Simulation summary

HSE06 predicts that a neutral vacancy on the sulfur sublattice (V_S) (site 1 of 8) in a sheet of TiZr₂HfS₈ (36 atoms/cell) has a calculated widest gap near the Fermi level of 1.870 eV and a calculated gap between filled and empty levels of 0.000 eV.
HSE06 gives cubic InZnRhZr (space group F4̄3m) a density of states within about 0.2 eV of the Fermi level of 0.316 states/eV per atom and a mean Fermi velocity of 2.951 10⁵ m/s.
LDA predicts that the (001) surface of tetragonal In₂Ti₄C (space group I4₁/amd) (film thickness 6.4 Å) has a density of states within about 0.2 eV of the Fermi level of 1.015 states/eV per atom.
PBEsol predicts that a neutral vacancy on the yttrium sublattice (V_Y) (site 1 of 2) in monoclinic ZnY₆Se₅ (space group C2/m) (36-atom supercell, elemental reference states) has a formation energy of 2.14 eV.
HSE06 gives tetragonal AuAg₃Pd₂₀ (space group I4/mmm) a density of states within about 0.4 eV of the Fermi level of 0.934 states/eV per atom.
PBEsol gives a sulfur-for-phosphorus substitution (S_P) in a sheet of CrPO₅ (substitution level 1/4) a net spin moment of the cell of 5 μB and a largest spin moment on one atom of 0.955 μB.
LDA predicts that tetragonal Ni₂Nb (space group I4/mmm) has a density of states within about 0.2 eV of the Fermi level of 0.628 states/eV per atom and a mean Fermi velocity of 3.240 10⁵ m/s.
HSE06 gives kesterite Cu2ZnSnSe4 (space group I-4) a calculated widest gap near the Fermi level of 0.785 eV and a calculated gap between filled and empty levels of 0.785 eV. Experimentally, Cu2ZnSnSe4 (I-4) has a band gap of 1.0 eV.
PBEsol gives a neutral vacancy on the copper sublattice (V_Cu) (site 3 of 3) in orthorhombic Cu₇Ag (space group Cmmm) (supercell of 32 atoms, under copper-rich conditions) a formation energy of 1.08 eV.
HSE06 gives the (112̄0) surface of rhombohedral RhTi₂N (space group R3̄m) (film thickness 7.3 Å) a work function of 3.45 eV.
r2SCAN gives tetragonal IrUSi₃ (space group I4mm) a density of states within about 0.2 eV of the Fermi level of 0.542 states/eV per atom, a spin polarisation near the Fermi level of 50.52 % and a largest spin moment on one atom of 2.376 μB.
r2SCAN predicts that a neutral aluminum-on-yttrium antisite defect (Al_Y) (next to 6 O) in rhombohedral AlYCO (space group R3̄m) (32 atoms/cell) has a calculated widest gap near the Fermi level of 0.689 eV and a calculated gap between filled and empty levels of 0.689 eV.
LDA gives CuAsSe2 (space group Pnma) (remark: doubtful: it includes the strain energy of another functional's geometry) a formation energy of -0.03 eV per atom. In the lab, CuAsSe2 (phase not stated) shows a formation enthalpy of -73.8 kJ/mol (298 K, EMF).
revM11 predicts that a rubidium-for-francium substitution (Rb_Fr) in cubic AgMoFr₂Br₆ (space group Fm3̄m) (substitution level 1/8) has a calculated widest gap near the Fermi level of 7.684 eV, a calculated gap between filled and empty levels of 7.684 eV, a net spin moment of the cell of 12 μB and a largest spin moment on one atom of 2.661 μB.
mTASK predicts that a two-dimensional structure of rhombohedral hafnium(IV) sulfide (HfS₂) (space group R3̄m) (layer count 1) has an electron effective mass of 0.45 electron masses.
r2SCAN gives Na2AlGaP2H2 (space group Cm) a density of 2.505 g/cm³, a mean distance to the nearest neighbour of 2.006 Å, a lattice constant a of 22.42 Å, a lattice constant b of 3.846 Å, a lattice constant c of 6.655 Å and a β of the conventional cell of 107.3 °.
r²SCAN+D3(BJ)-ATM gives trigonal NaKPH (space group P3m1) a volume of 22.4 Å³ per atom.
r2SCAN gives the (010) surface of monoclinic BiSO₃F (space group P2₁/m) (film thickness 10.6 Å) a surface energy of 0.32 J/m².
LDA gives orthorhombic Cd₂GeAs₄ (space group Pnma) (remark: doubtful: it includes the strain energy of another functional's geometry) a formation energy of -0.02 eV per atom.
SG4 predicts that a neutral copper-on-silver antisite defect (Cu_Ag) in tetragonal Al₃CuAg (space group I4mm) (45 atoms/cell) (remark: doubtful) has a density of states within about 0.4 eV of the Fermi level of 0.330 states/eV per atom.
PBEsol predicts that orthorhombic Sc₃AsSeS (space group Imm2) has a bulk modulus of 96 GPa.
LDA predicts that the (100) surface of tetragonal Ga₂Ni₅Sb (space group I4/mmm) (film thickness 9.3 Å) (remark: doubtful: the average over energy may be far from the value at the Fermi level itself, and can even change the other way) has a density of states within about 0.2 eV of the Fermi level of 0.642 states/eV per atom.
vdW-DF2 gives cubic NpCs₂Br₆ (space group Fm3̄m) (remark: not the ground state) a largest spin moment on one atom of 3.215 μB.
HSE06 gives the (001) surface of monoclinic RhLaGe (space group C2/m) (film thickness 20.7 Å) a work function of 2.56 eV.